Ag4Cu4Bi3Sb (P-43m, No. 215); PBEsol; volume 20.0 Å³ per atom
CuCd2InSe4 (Cm, No. 8), (010) in-plane biaxial strain of -1%; HSE06; calculated smallest direct gap 0.760 eV [experimental value: unstrained CuCd2InSe4 (alloy, F-43m): band gap 1.05 eV]
ScAlWO6 (P-31c, No. 163); r²SCAN; volume 10.4 Å³ per atom
ordered In0.2Al0.8P (Imm2, No. 44); GFN1-xTB (tight binding); bulk modulus 69 GPa
BeMg2O3 (Imm2, No. 44); PBEsol; static permittivity 8.5
B19 WIr; LDA; volume 14.6 Å³ per atom [experimental value: volume 14.78 Å³/atom (diffraction)]
YSc3In2N6 (P3m1, No. 156), (10-10) in-plane biaxial strain of +4.5%; r²SCAN (remark: without LO-TO splitting); top optical phonon 602 cm⁻¹
IrPtNiAl3 (P4mm, No. 99); AM05; density of states within about 0.2 eV of the Fermi level 0.312 states/eV per atom
ordered SrPb2Sb1.5As0.5 (Cm, No. 8); HSE06; calculated smallest direct gap 0.395 eV
Sr2Ga3Al4Si (P-4m2, No. 115); MACE-MPA-0 (machine-learned potential); shear modulus (Hill average) 20.78 GPa; Young's modulus (Hill average) 54.62 GPa; elastic constant C11 70.26 GPa; elastic constant C12 33.74 GPa; elastic constant C13 39.06 GPa; elastic constant C33 79.60 GPa
SrCd2Al3 (P6/mmm, No. 191); LDA; energy of formation -0.16 eV per atom
Sb4Se3 (R-3m), -1% uniaxial strain along [1-100]; rVV10; lowest optical phonon at the zone centre (negative if imaginary) 28.46 cm⁻¹